DFT results

Compound	Space group	Method	Volume [Å³/atom]	experiment
chalcopyrite ZnGeP2	I-42d	GGA-PBE	20.5	volume = 20.05 Å³/atom (diffraction)
trigonal intermetallic CaMg2Bi2	#164	GGA-PBEsol	29.5	volume = 29.57 Å³/atom (173 K, diffraction)
rhombohedral K2BiSbO6	#146	MACE-MPA-0 (machine-learned potential)	16.9	-
trigonal WMoSeTeS2	#156	r2SCAN+rVV10	20.4	-
1T'-MoTe2	-	DFT-LDA	24.5	MoTe2 (P63/mmc): volume = 24.96 Å³/atom (diffraction)
AlNi5	C2/m	GGA-PBE	11.2	-
monoclinic SnPtS2Se2	#10	DFT-LDA	21.3	-
orthorhombic rubidium yttrium cadmium nitride RbYCdN2	#16	optB88-vdW	24.6	-